DFT results

According to r2SCAN+rVV10, KLiMn3O6 in C2 has a net magnetic moment of 0.45 μB/atom.
According to DFT-PBE, AsEuPZn2 in P3m1, no. 156 (+1.2% shear strain between [11-20] and [1-100]) has a net magnetic moment of 1.40 μB/atom.
According to DFT (LDA), NbO4V in Cm, no. 8 has a net magnetic moment of 0.29 μB/atom.
According to revTPSS, O6RuSr2Zr in C2/m, no. 12 has a net magnetic moment of 0.00 μB/atom.
At the DFT (LDA) level, a sheet of VSSe (-0.5% biaxial strain in its plane) shows a net magnetic moment of 0.00 μB/atom.
According to DFT-PBE, Tm (thulium) in P6_3/mmc, no. 194 has a net magnetic moment of 1.03 μB/atom. As measured, Tm (P63/mmc) has a saturation moment per atom of 7.1 μB (hcp).
At the revTPSS level, AlBi2O6Ru in P4/mmm, no. 123 shows a net magnetic moment of 0.11 μB/atom.
According to DFT-PBE, CuO6Pb2Te in I4/m, no. 87 has a net magnetic moment of 0.10 μB/atom.
According to DFT (r2SCAN), AlCr2NbSe6 in R3, no. 146 has a net magnetic moment of 0.40 μB/atom.
At the DFT-PBEsol level, NiAg in Pm-3m shows a net magnetic moment of 0.09 μB/atom.
At the DFT-PBE level, α-manganese(II,III) oxide (remark: not the ground state) shows a net magnetic moment of 1.86 μB/atom. Measurements on it find a saturation moment per atom of 0.264 μB (body-centred tetragonal).
According to PBE+U, GdNiGe3 in P2/m has a net magnetic moment of 0.00 μB/atom.
According to DFT (LDA), FePt3 in Pm-3m, no. 221 (on the lattice of Ni3Fe) has a net magnetic moment of 0.38 μB/atom. In experiments on unstrained Fe0.25Pt0.75 (alloy, Fm-3m), the saturation moment per atom is 0.94 μB (4.2 K, magnetization).
According to DFT (r2SCAN), spinel cobalt ferrite in Fd-3m, no. 227 has a net magnetic moment of 0.96 μB/atom. In experiments on CoFe2O4 (Fd-3m), the saturation moment per atom is 0.529 μB (spinel).
At the DFT (r2SCAN) level, Fe3LaSi2 in P6/mmm, no. 191 (spins alternating (0001) planes) shows a net magnetic moment of 0.00 μB/atom.
According to vdW-DF-cx, B8CoMn in P2/m, no. 10 (-1.5% biaxial strain in the (001) plane) has a net magnetic moment of 0.06 μB/atom.
According to PBE+U, Li2Ni2O6Se in C2/m, no. 12 has a net magnetic moment of 0.00 μB/atom.
At the DFT-PBEsol level, ReS8TiW2 in P3m1, no. 156 (+2% uniaxial strain along [11-20]) shows a net magnetic moment of 0.03 μB/atom.
According to PBE+D3(BJ), PtSe4V in C2/m, no. 12 (+2.4% biaxial strain in the (100) plane, other dimensions held) has a net magnetic moment of 0.21 μB/atom.
According to DFT (LDA), MnB2 in P6/mmm (remark: not the ground state) has a net magnetic moment of 0.57 μB/atom. In experiments on it, the saturation moment per atom is 0.19 μB (per Mn atom, corrected for Mn3B4 impurity).
At the DFT-PBE level, Fe5Ni in Cmmm, no. 65 shows a net magnetic moment of 1.95 μB/atom.
According to DFT-PBE, VTaSe4 in Cmmm (+1.5% uniaxial strain along [001]) has a net magnetic moment of 0.29 μB/atom.
At the DFT-PBE level, L10 FePd in P4/mmm (spins ferromagnetic) shows a net magnetic moment of 1.62 μB/atom. Measurements on FePd (alloy, Fm-3m) find a saturation moment per atom of 1.685 μB (magnetic induction).
According to DFT (r2SCAN), CoHfO3 in R-3, no. 148 has a net magnetic moment of 0.60 μB/atom.
At the revTPSS level, Fe3GaTa2 in P6_3/mmc, no. 194 shows a net magnetic moment of 0.79 μB/atom.
According to DFT (LDA), hcp cobalt (at 15 GPa) has a net magnetic moment of 1.49 μB/atom. When Co (hcp, P63/mmc) at ambient pressure is measured, the saturation moment per atom is 1.715 μB (0 K).
At the DFT-PBE level, AgFeSi2 in Pmn2_1, no. 31 (at 6 GPa) shows a net magnetic moment of 0.25 μB/atom.
At the DFT-PBE level, Fe (iron) in I4/mmm, no. 139 (+1.12% shear strain between [110] and [001]) shows a net magnetic moment of 0.00 μB/atom. Experimentally, Fe (bct, I4/mmm) has a saturation moment per atom of 2.2 μB (40 K, 0.8 nm film on MgO(001), Au capped, polarised neutron reflection).
At the DFT-PBEsol level, HfLa2NiO6 in P4/mmm, no. 123 (remark: doubtful) shows a net magnetic moment of 0.06 μB/atom.
At the revTPSS level, AgCoCu2 in P2/m, no. 10 shows a net magnetic moment of 0.45 μB/atom.
According to DFT (LDA), MnMo in Cmmm, no. 65 has a net magnetic moment of 0.55 μB/atom.
At the PBE+U level, Mg3Tm in Pm-3m, no. 221 shows a net magnetic moment of 0.27 μB/atom.